Simulation summary

## Np2Pt2Tl (#127)
LDA (VWN) results
remark: not the ground state
net moment: 1.46 μB per atom

## Ga4InIrNd (#123)
r²SCAN results
remark: doubtful: the run may have ended in a false, metastable or unconverged electronic or spin state
net moment: 0.04 μB per atom

## Mn4FeIr3 (I4/mmm)
BLYP+SOC results
net moment: 1.83 μB per atom

## Mn2MoS2Se4 (#156)
rVV10 results
net moment: 0.24 μB per atom

## AuCo2CuPt4 (#99), +3% (110) biaxial strain, out-of-plane dimension fixed
GGA-PBEsol results
net moment: 0.63 μB per atom

## Mn7In2O6 (C2/m)
r²SCAN results
net moment: 2.07 μB per atom

## Co2GaGe (#225), +1.5% uniaxial strain parallel to [111]
GGA-PBEsol results
net moment: 0.29 μB per atom

## Mn3PdSn4Y2 (#115)
GGA-PBEsol results
net moment: 1.03 μB per atom

## NNi8 (#225), +1% uniaxial strain parallel to [001]
GGA-PBEsol results
net moment: 0.25 μB per atom

## Mn2GeBr6 (P-31m)
SOGGA11-X results
net moment: 1.11 μB per atom

## CuKS3U (#63), +1% uniaxial strain parallel to [001]
AM05 results
net moment: 0.33 μB per atom

## Fe4GaSc (#216), spin arrangement: tetrahedral
GGA-PBEsol results
net moment: 0.00 μB per atom

## ScFeC2 (Amm2), +1.6% biaxial strain in the (001) plane, other dimensions held
HISS results
net moment: 0.47 μB per atom

## Au2Pd6V (#12)
r²SCAN results
net moment: 0.21 μB per atom

## RuInO4 (P21/c)
mTASK results
net moment: 0.50 μB per atom

## CrLaSe3 (#148)
r²SCAN+rVV10 results
net moment: 0.00 μB per atom

## CCrN2Ti2 (#42), at p = 12 GPa
HSE06 results
net moment: 0.00 μB per atom

## CrMnPt6 (P4/mmm)
r²SCAN results
net moment: 0.99 μB per atom

## Fe4Ni3Pd2Pt (#99)
r²SCAN+SOC results
net moment: 1.47 μB per atom

## alpha-nickel(II) molybdate (#12), +2.4% (100) biaxial strain, out-of-plane dimension fixed
v2-sregTM results
net moment: 0.33 μB per atom

## AlPd12TiV2 (#139)
GGA-PBEsol results
net moment: 0.10 μB per atom

## europium diselenide (#129)
GGA-PBEsol results
net moment: 2.11 μB per atom
measured: EuSe2 (tetragonal, I4/mcm): saturation moment per atom = 2.333 μB (single crystal, in a saturating field, 2 K, isothermal magnetisation)

## Ag2Cl6Pu (#12)
PBEsol+U+D4 results
net moment: 0.44 μB per atom

## CoGd6Te2 (#189)
HSE06 results
remark: doubtful
net moment: 5.14 μB per atom

## KPuCO5 (P63/mmc)
GGA-PBEsol results
net moment: 0.38 μB per atom

## CuAl2O4 (Fd-3m)
TM results
net moment: 0.14 μB per atom

## FeGaI6 (#8), at p = 0.5 GPa
mTASK results
net moment: 0.62 μB per atom

## Br6Cs2FeNa (#225)
GGA-PBEsol results
remark: not the ground state
net moment: 0.50 μB per atom

## FeMn3Pd3 (P1)
r²SCAN results
net moment: 0.00 μB per atom

## Cu7V (#225)
HISS results
net moment: 0.37 μB per atom

## ReSn3S6Se2 (Pm)
r²SCAN+rVV10 results
net moment: 0.11 μB per atom

## Ca3FeNb2O9 (#164), at p = 6 GPa
HSE06 results
net moment: 0.27 μB per atom